Simulation summary

Calculations on PbSrHf2O6 in P4/mmm with SevenNet-0 (machine-learned potential) yield a lowest zone-center optical phonon frequency (negative if imaginary) of -145.6 cm⁻¹.
With PBE, we obtain for TeTi in F-43m a mean atomic volume of 32.2 A^3/atom. Measurements on TeTi (P63/mmc) find a volume of 20.34 Å³/atom (diffraction).
Calculations on CuO4Zn3 in C2/m (biaxially strained by -1.5% in the (001) plane) with PET-OMat-S (machine-learned potential) yield an E(ε) − E(0) of 4.290 meV atom⁻¹ and a mean in-plane stress σ∥ (positive = tensile) of -4.540 GPa.
Calculations on rock-salt YP in Fm-3m with PBE (remark: without LO-TO splitting) yield a top zone-centre optical mode of 239 cm⁻¹.
With PBE+D3(BJ), we obtain for VPtSSe3 in P3m1 (+1.6% biaxial strain in the (0001) plane) an out-of-plane strain normal to (0001) of -1.711 %.
Calculations on GeTa in F-43m (4 GPa) with PBEsol yield a unit-cell parameter a of 5.703 angstrom, a ρ_calc of 9.082 g cm⁻³, an average nearest-neighbor distance of 2.469 angstrom and a minimum distance from Ta to any other atom of 2.469 angstrom.
Calculations on PtNiSi2 in Pmn21 (-2.4% biaxial strain in the (010) plane) with PBE yield a unit-cell parameter a of 3.437 angstrom, a lattice parameter b of 5.545 angstrom, a c lattice constant of 5.697 angstrom, a ρ_calc of 9.481 g cm⁻³, an average nearest-neighbor distance of 2.348 angstrom and a shortest bond length from Ni to its first coordination sphere of 2.334 angstrom.
With PBEsol, we obtain for Hf5NbC6 in C2/m (+2% biaxial strain in the (001) plane) a calculated bandgap energy of 0.00 eV.
With PBEsol, we obtain for ordered Ga0.5Al0.5P in P3m1 (8 GPa) (remark: without LO-TO splitting) a top zone-centre optical mode of 488 cm⁻¹.
With PBE, we obtain for HfO6SnSr2 in Fm-3m a direction-averaged hole mass mh (harmonic mean) of 1.240 m0.
Calculations on ordered Hf0.5Zr0.5Si in P2_1/c with PET-OMAD-S (machine-learned potential) yield a mean atomic volume of 17.0 A^3/atom.
With EAM (force field), we obtain for CoNi3Pt2 in Cm a mean atomic volume of 11.9 A^3/atom.
With r²SCAN, we obtain for ordered Sc0.5Al0.25Ga0.25N in Pmmm a calculated bandgap energy of 0.98 eV.
With EAM (force field), we obtain for PdPt4 in C2/m a mean atomic volume of 14.9 A^3/atom.
With LDA, we obtain for BaTl2 in P63/mmc (+1% biaxial strain in the (0001) plane) a mean atomic volume of 32.4 A^3/atom.
With LDA, we obtain for L10 AuCu in P4/mmm ((001)-plane biaxial strain: +1%, cell clamped out of plane) an electronic DOS in a window of about ±0.2 eV centered on the Fermi energy of 0.285 states/eV per atom and a mean in-plane stress σ∥ (positive = tensile) of 3.966 GPa.